Nb3GaN [Cmcm], +0.8% isotropic strain within the (001) plane by r2SCAN -> V/N 14.7 Å^3/atom
Ti2TaMoGe2 [Pmc21] by PET-OMat-S (machine-learned potential) -> bulk modulus 163 GPa
ZrTa3Ga2 [Fmm2] by LDA -> calculated bandgap 0.00 eV
C6HF5O [Cc], -1% [100] uniaxial strain by HSE06+D3(BJ) -> V/N 11.8 Å^3/atom; vs lab value: unstrained C6HF5O (Cc): volume 12.02 Å³/atom (292 K, diffraction)
FeNi5 [P4/mmm], +1% isotropic strain within the (001) plane by r2SCAN -> net magnetic moment μ 1.05 μ_B/atom
Zn4STe3 [R3m] by PBEsol -> bulk modulus 54 GPa
Mn2Ni4PtPd [Pmmm], +2.25% biaxial strain in the (001) plane by r2SCAN -> mean density of states in a window of roughly ±0.2 eV centred on EF 0.560 states/eV per atom, spin polarization near the Fermi level -34.13 %, largest atomic spin magnetic moment 3.880 Bohr magnetons, E(ε) − E(0) 8.722 meV/atom, mean in-plane stress (negative in compression) 4.601 GPa
CSe2 [P4_2/mnm] by HSE06+D3 (remark: doubtful: it relaxed to a cell whose proportions differ from the given one's by over 8%) -> CBM effective mass 1.22 mₑ
ZrCo5 [F-43m], -2.4% uniaxial strain along [111] by r2SCAN -> net magnetic moment μ 1.26 μ_B/atom
SiH3F [P21/c] by rVV10 (remark: doubtful: the differences between the cells may be largely numerical noise or rounding) -> calculated direct band gap 5.833 eV
HfNb3In2 [P1], -2% biaxial strain in the (001) plane by HSE06 -> V/N 19.2 Å^3/atom
CdAt2 [R-3m] by r²SCAN+rVV10+SOC -> harmonic average of the effective mass of holes over crystal directions 0.367 mₑ